Computed values

Within vdW-DF-cx, Sr2TiSnO6 (space group P4/mmm) (at 5 GPa) is found to have a theoretical minimum direct band gap of 3.187 eV.
Within PBEsol, zinc-blende GaAs (space group F-43m, no. 216) is found to have a theoretical minimum direct band gap of 0.414 eV. As measured, GaAs (F-43m) has a band gap of 1.43 eV (sphalerite, at Γ).
Within HSE06@PBE, tetragonal Tl2Te5 (space group I4/m, no. 87) is found to have a theoretical minimum direct band gap of 0.617 eV.
low cristobalite (SiO2) was studied in HSE06@PBE, where its theoretical minimum direct band gap equals 7.261 eV. In the lab, SiO2 (P42/mnm) shows an optical gap of 8.75 eV (single crystal, 290 K, optical absorption threshold).
KCuHgI4 (space group P222) was studied in PBE, where its theoretical minimum direct band gap equals 0.979 eV.
trigonal HfSnS2Se2 (space group P3m1, no. 156) (+3% biaxial (0001) strain at constant perpendicular cell length) was studied in r2SCAN+rVV10, where its theoretical minimum direct band gap equals 1.687 eV.
orthorhombic Ta2O5 (space group Pmmn, no. 59) (in the unit cell of V2O5) was studied in PBE0, where its theoretical minimum direct band gap equals 5.045 eV. In experiments on unstrained Ta2O5 (Amm2), the band gap is 4.0 eV (powder, diffuse reflectance).
Within GW (G0W0 from PBEsol), tetragonal Ga2AlSb3 (space group I-4m2, no. 119) is found to have a theoretical minimum direct band gap of 1.035 eV.
Within r2SCAN+D3(BJ), a 2D form of Zn2PBr (-1.5% uniaxial strain along the shortest lattice vector) is found to have a theoretical minimum direct band gap of 0.576 eV.
Within HSE06, trigonal ordered CuIn0.5Ga0.5O2 (space group P-3m1, no. 164) ([1-100] axis strained uniaxially by +1.2%) is found to have a theoretical minimum direct band gap of 2.994 eV.
pyrochlore Cd2Ta2O7 (+3% [110] uniaxial strain, lateral dimensions fixed) was studied in HSE06@PBE, where its theoretical minimum direct band gap equals 3.905 eV.
trigonal Ge2As2Te5 (space group P-3m1, no. 164) (+1.5% biaxial strain parallel to (0001)) was studied in rev-vdW-DF2, where its theoretical minimum direct band gap equals 0.347 eV.
Within HSE06@PBE, trigonal SnC (space group P3m1, no. 156) is found to have a theoretical minimum direct band gap of 1.395 eV.
hexagonal PbZnTe2 (space group P63mc, no. 186) (in the unit cell of CdZnTe2) was studied in PBE, where its theoretical minimum direct band gap equals 0.637 eV.
Within PBEsol, rhombohedral SnSi6C7 (space group R3m, no. 160) is found to have a theoretical minimum direct band gap of 2.070 eV.
monoclinic HfSn3S5Se3 (space group Pm, no. 6) was studied in r2SCANh (remark: doubtful: the step to a band edge, which was taken from another method's bands, may not hold here), where its theoretical minimum direct band gap equals 1.042 eV.
Pb3S2Se (space group I4/mmm) was studied in PBE0@PBE, where its theoretical minimum direct band gap equals 1.145 eV.
hexagonal ZnTe (space group P63mc, no. 186) was studied in B3LYP, where its theoretical minimum direct band gap equals 2.582 eV. Experiment gives ZnTe (P63mc) a band gap of 2.3 eV (nanostructure, micro-photoluminescence of single nanowires at room temperature).
monoclinic SbOF (space group P21/c, no. 14) was studied in PBEsol, where its theoretical minimum direct band gap equals 2.912 eV.
Within r²SCAN, rock-salt KCl (space group Fm-3m) is found to have a theoretical minimum direct band gap of 5.835 eV. Experiment gives KCl (Fm-3m) a band gap of 8.5 eV (NaCl type).
Within HSE06, a 2D form of ordered WS1.5Se0.5 (in the unit cell of Ti2S3Se) is found to have a theoretical minimum direct band gap of 1.751 eV.
Within HSE06@PBE, rock-salt AgCl (space group Fm-3m) (-3% biaxial strain in the (110) plane) is found to have a theoretical minimum direct band gap of 4.096 eV. When unstrained AgCl (Fm-3m) is measured, the smallest direct gap is 5.15 eV (single crystal, direct transition at zone centre).
cubic CsMgF3 (space group Pm-3m, no. 221) was studied in PBE, where its theoretical minimum direct band gap equals 6.699 eV.
monoclinic ordered PbS0.125Se0.375Te0.5 (space group C2/m, no. 12) was studied in HSE06@PBE, where its theoretical minimum direct band gap equals 0.773 eV.